Computed values

Nb2Fe intermetallic in Pmmm was studied in PBEsol, where its bulk modulus B0 equals 198 GPa.
bismuth nickel aluminum oxide (BiNi2AlO6) in P4/nmm was studied in r2SCAN+U+rVV10, where its maximum magnetic moment on an individual atom equals 1.38 μ_B, its magnetization equals 0.00 T, its magnitude of the spin polarization at the Fermi level equals 0.00 % and its FM stabilisation energy against the most favourable competing order equals -10 meV per magnetic atom.
lithium iron oxide (Li2FeO3) in C2/m (double counting: following, bands: pbesol, kelvin: 600) was studied in PBEsol+DMFT at 600 K, paramagnetic, where its PM-phase electronic gap within DMFT equals 0.8 eV, its largest PM-state long-lived site magnetic moment along one axis calculated with DMFT equals 3.80 μ_B and its maximum root-mean-square z component of the instantaneous local moment in DMFT equals 3.92 μ_B.
Within r2SCAN, YCoCdZn3 intermetallic in R3m is found to have a formation energy from the elements of -0.21 eV atom⁻¹.
Within r2SCAN+U, Sr2CoPdO4 in I4/mmm is found to have a V/N of 13.7 Å3/atom.
Within r2SCAN+rVV10, InSb in P-3m1 is found to have a formation energy from the elements of -0.15 eV atom⁻¹. In the lab, InSb (F-43m) shows a formation enthalpy of -31 kJ/mol (298 K, thermochemical tables).
Within r2SCAN+rVV10, Be(NO3)2 in I-42d is found to have a magnetic moment per atom of 0.00 μB/atom.
Within r2SCAN, manganese cobalt silicide (MnCoSi2) in P2_1 is found to have a bulk modulus B0 of 207 GPa.
The (001) surface of Mn3FeB2 in Fmm2 was studied in r2SCAN, where its surface energy per unit area equals 2.70 J m-2.
Mg3SiPN5 in P2_12_12_1 was studied in r2SCAN+rVV10, where its ρ equals 3.12 g/cm^3, its decomposition energy (negative if stable) equals 22 meV per atom and its crystal binding energy relative to isolated atoms equals 5.03 eV atom⁻¹.
The (110) face of Hf2IrCu intermetallic in Fm-3m was studied in r2SCAN, where its electron work function equals 4.09 eV.
Within r2SCAN, beryllium indium oxide (Be3In2O4) in I-42m is found to have a formation energy from the elements of -2.10 eV atom⁻¹.